LaLuCu2O2Te2 (P4mm) by HSE → calculated smallest valence-to-conduction band gap at the same k-point 2.139 eV
tetragonal BaVNiP₂ (I4̄m2) by TM → N(E) within ~0.2 eV of EF 0.396 states/eV per atom, spin polarization around the Fermi energy 61.29 %, highest spin moment of any atom 1.087 μ_B
rhombohedral CdInPS (R3m), -1.2% uniaxial strain along [0001] by GGA-PBEsol → E_strained − E_unstrained 1.201 meV per atom, uniaxial stress (tension positive) -1.059 GPa
tetragonal HfIr₂Cu (P4/mmm) by optPBE-vdW → atomic volume 15.3 Å3/atom
orthorhombic RuAl₂ (Fddd), +0.75% uniaxial strain along [010] by GW (G₀W₀@HSE06) → calculated smallest valence-to-conduction band gap at the same k-point 1.686 eV
monoclinic K₃Sc₃Se₂STe₃ (Cm), +0.8% uniaxial strain along [100] by PET-OMat-S (machine-learned potential) → E_strained − E_unstrained 0.311 meV per atom, uniaxial stress (tension positive) 0.434 GPa
Cu2HfSTe2 (C2/m) by PET-OMat-S (machine-learned potential) → K0 45 GPa
orthorhombic Cs₂H₂FCl₃ (Fmm2), +1.2% uniaxial strain along [100] by GGA-PBEsol (remark: without LO-TO splitting) → highest-frequency Γ mode without LO–TO splitting 2607 cm^-1
tetragonal Ir₄NiAu (P4/mmm) by HISS (remark: without LO-TO splitting) → highest-frequency Γ mode without LO–TO splitting 260 cm^-1
tetragonal Ir₂ZnGe (P4/mmm) by SevenNet-0 (machine-learned potential) → shear modulus (VRH average) 21.68 GPa, modulus of elasticity (Hill average) 62.54 GPa, elastic constant C11 233.6 GPa, elastic constant C12 215.8 GPa, elastic constant C13 177.9 GPa, elastic constant C33 167.4 GPa
hexagonal Ti₃Co (P6₃/mmc), on the lattice of Ti3Ga by TM → N(E) within ~0.2 eV of EF 1.778 states/eV per atom
hexagonal Ca₃NP (P6₃/mmc) by GGA-PBEsol → lowest zone-center optical phonon frequency (negative if imaginary) -35.29 cm^-1
BaCaLi2Zn2 (P-3m1) by HSE (remark: without LO-TO splitting) → highest-frequency Γ mode without LO–TO splitting 292 cm^-1
monoclinic K₂ThAu₂Te₄ (C2/m) by PET-MAD-S 1.6 (machine-learned potential) (remark: without LO-TO splitting) → highest-frequency Γ mode without LO–TO splitting 156 cm^-1
hexagonal MgCuAl (P6̄2m) by optB86b-vdW → N(E) within ~0.2 eV of EF 0.367 states/eV per atom
triclinic Zr₄S₂Te₅Se (P1) by r2SCAN+D3(BJ) → atomic volume 28.7 Å3/atom
Cd2HgTe3 (Imm2) by DD-r2SCANH → calculated band-gap energy 1.07 eV
rhombohedral NaNS₃ (R3̄c) by GGA-PBEsol → atomic volume 18.2 Å3/atom
tetragonal Li₄NiZn₃ (P4/mmm) by GGA-PBEsol (remark: without LO-TO splitting) → highest-frequency Γ mode without LO–TO splitting 467 cm^-1
rhombohedral PbHfO₃ (R3̄) by optB88-vdW → heat of formation -2.82 eV per atom
trigonal Sr₂CoZnO₂Se₂ (P3m1) by v2-sregTM (remark: not the ground state) → highest spin moment of any atom 2.440 μ_B
orthorhombic W₂IrNi (Pmmm) by HSE → calculated band-gap energy 0.00 eV
monoclinic ordered InSb₀.₇₅P₀.₂₅ (Cm) by DFT-LDA → heat of formation -0.09 eV per atom
CuSn2 (Fm-3m) by HSE → calculated band-gap energy 0.00 eV
tetragonal Cs₂Sr₂PAs (P4mm) by r2SCAN+D3(BJ) → calculated band-gap energy 1.64 eV
ilmenite-type NiTiO₃, -0.5% uniaxial strain along [0001] by B3LYP (remark: not the ground state; without LO-TO splitting) → highest-frequency Γ mode without LO–TO splitting 709 cm^-1 [observed: unstrained NiTiO3 (R-3): highest zone-centre phonon = 705 cm⁻¹ (powder, Raman spectroscopy)]
tetragonal TlBiF₄ (P4/mmm) by DFT-LDA → atomic volume 16.7 Å3/atom
monoclinic Nb₂TaMo₃ (P2/m) by SevenNet-0 (machine-learned potential) → lowest zone-center optical phonon frequency (negative if imaginary) 66.39 cm^-1
Na2YBiO4 (P2/m) by GGA-PBEsol (remark: doubtful: two programs disagree under PBEsol) → static dielectric constant 37.7
Cu3Au-type TiIr₃, +2% biaxial strain in the (111) plane, other dimensions held by HSE → calculated band-gap energy 0.00 eV
tetragonal Ba₄PbO₅ (I4), +3% biaxial strain in the (001) plane by DFT-LDA → calculated smallest valence-to-conduction band gap at the same k-point 2.502 eV
AgAl3As2Te2 (P-4m2), +0.8% biaxial strain in the (100) plane by r2SCAN+D3(BJ) → calculated smallest valence-to-conduction band gap at the same k-point 1.262 eV